Computed values

When calcium indium oxide (CaIn2O4) (No. 227) is calculated with r²SCAN+D3(BJ) (remark: doubtful: it includes the strain energy of another functional's geometry), the E_form is -2.31 eV per atom.
We ran LDA+SOC on Hf3Co6B3Si2Ge (No. 42) (-1.5% (001) biaxial strain) and found that its N(E) within ~0.4 eV of EF is 0.512 states/eV per atom, its E(ε) − E(0) is 6.766 meV per atom and its mean in-plane stress σ∥ (positive = tensile) is -6.636 GPa.
When Ti3GeO (Pm-3m) is calculated with SevenNet-0 (machine-learned potential), the atomic volume is 13.3 Å^3/atom.
When Br (Cmce) is measured, the volume is 31.89 Å³/atom (5 K, diffraction). When elemental bromine (Br) (No. 64) is calculated with LDA, the atomic volume is 26.7 Å^3/atom.
When NbMoCo (No. 156) is calculated with MACE-MPA-0 (machine-learned potential), the lowest optical-branch frequency at the BZ center (negative for an imaginary mode) is 55.74 1/cm.
We ran MACE-MPA-0 (machine-learned potential) on Bi3O4Br (No. 123) and found that its E_form is -1.39 eV per atom.
We ran PBEsol on ordered Mg0.4Hg0.6Se0.2Te0.8 (No. 71) and found that its theoretical electronic band gap is 0.00 eV.
We ran PBEsol on SrLu2HfO6 (No. 148) and found that its θD from the mean sound velocity is 384.6 K.